First-principles data

Li2TaNbO6 in R3 by hybrid DFT (HSE06) -> calculated minimum direct band gap 5.044 eV
Cs3KRb2Cl3Br3 in Cmm2, +2.4% biaxial strain in the (010) plane by HSE06@PBE -> calculated minimum direct band gap 5.246 eV
orthorhombic Ga2AlSb3 in No. 44 by hybrid DFT (HSE06) -> calculated minimum direct band gap 1.300 eV
tetragonal Zr3GeO8 in No. 121, -0.8% (001) biaxial strain by HSE06@PBE -> calculated minimum direct band gap 6.254 eV
tetragonal Pb2SnTiO6 in No. 123, under 2 GPa by DFT-PBEsol -> calculated minimum direct band gap 1.795 eV
Al6P2As3Sb in Cm, on the lattice of Ga6P2As3Sb by r2SCAN+D3(BJ) -> calculated minimum direct band gap 1.382 eV
rocksalt TlCl in No. 225, with the lattice vectors of KCl by HSEsol -> calculated minimum direct band gap 2.620 eV [experiment: unstrained TlCl (CsCl structure, Pm-3m): smallest direct gap = 3.41 eV (4.2 K, X6+ to X6-)]
cotunnite-type SnCl2 by DFT (LDA) -> calculated minimum direct band gap 3.159 eV [experiment: band gap = 3.9 eV (300 K, diffuse reflectance)]
rhombohedral LiNO3 in No. 167, ε_[11-20] = +0.75%, uniaxial by HSE06@PBE -> calculated minimum direct band gap 5.571 eV
orthorhombic Pb2ZrTiO6 in No. 25, +1.2% (001) biaxial strain by DFT-PBEsol -> calculated minimum direct band gap 2.207 eV
monoclinic AlTaO4 in No. 12 by HSE06@PBE -> calculated minimum direct band gap 6.325 eV
CdZnTe2 in P3m1, +1% biaxial strain in the (0001) plane by WC -> calculated minimum direct band gap 0.588 eV
orthorhombic BaSrTi2O6 in No. 38 by GW (G₀W₀@PBE) -> calculated minimum direct band gap 3.514 eV [experiment: BaSrTi2O6 (alloy, Pm-3m): smallest direct gap = 3.96 eV (film, optical transmittance)]
trigonal Ga4TeSe3 in No. 156, ε_[1-100] = +1.5%, uniaxial by DFT (r2SCAN) -> calculated minimum direct band gap 0.746 eV
3R-GaSe, +3% (0001) biaxial strain by HSE06@PBE -> calculated minimum direct band gap 0.700 eV [experiment: unstrained GaSe (R3m): band gap = 2.0 eV]
orthorhombic Ba2YInSe5 in No. 36, +0.5% (001) biaxial strain by HSE06@PBE -> calculated minimum direct band gap 1.982 eV [experiment: unstrained Ba2YInSe5 (Cmc21): band gap = 2.31 eV (powder, diffuse reflectance)]
InGaSe2, 2D sheet by DFT-PBEsol -> calculated minimum direct band gap 1.647 eV
Ga3P2N, 2D sheet by RPBE -> calculated minimum direct band gap 0.761 eV
orthorhombic SrBiO2I in No. 63, -0.5% (010) biaxial strain by DFT-PBEsol -> calculated minimum direct band gap 3.245 eV
MoSSe, 2D sheet, uniaxial strain εyy = -1.5%, y in-plane and ⊥ shortest lattice vector by GFN1-xTB (tight binding) -> calculated minimum direct band gap 1.436 eV
tetragonal BaTe3 in No. 113, +2.4% strain along the [100] axis, no transverse cell relaxation by PBEsol+SOC -> calculated minimum direct band gap 0.774 eV
monoclinic WO3 in No. 14, +2% biaxial strain parallel to (001), zero out-of-plane strain by HSE06@PBE -> calculated minimum direct band gap 2.874 eV [experiment: unstrained WO3 (P21/c): smallest direct gap = 3.5 eV (direct optical gap, photoelectrochemical)]
monoclinic Na2HPO4 in No. 4 by r2SCAN+rVV10 -> calculated minimum direct band gap 5.701 eV
Mg5Cd2O7 in C2/m, -3% biaxial strain in the (001) plane by hybrid DFT (HSE06) -> calculated minimum direct band gap 4.312 eV
SnPb3S4 in Pm-3m, on the lattice of SnPb3Se4 by hybrid DFT (HSE06) -> calculated minimum direct band gap 0.302 eV
monoclinic GaAl3N4 in No. 8 by PBE+D3 -> calculated minimum direct band gap 3.578 eV [experiment: GaAl3N4 (alloy, P63mc): band gap = 5.2 eV (film, doped, 295 K, photoluminescence)]
MgSnO2 in Pm by HSE06@PBE -> calculated minimum direct band gap 2.452 eV
orthorhombic SnCdSeTe in No. 25, with the lattice vectors of PbCdSeTe by DFT-PBE (remark: doubtful: the gap is so narrow that the bands may be crossed or inverted) -> calculated minimum direct band gap 0.986 eV
monoclinic GeSn2N4 in No. 11 by DFT (r2SCAN) -> calculated minimum direct band gap 0.758 eV
tetragonal W3MoO12 in No. 75 by RPBE -> calculated minimum direct band gap 0.512 eV
rhombohedral Sn3PO4F3 in No. 146, -0.5% (0001) biaxial strain by HSE06@PBE -> calculated minimum direct band gap 4.998 eV [experiment: unstrained Sn3PO4F3 (R3): band gap = 4.31 eV (powder, 295 K, diffuse reflectance)]
Cd5Se2Te3 in I-4m2, +1.2% shear strain between [110] and [001] by DFT-PBEsol -> calculated minimum direct band gap 0.432 eV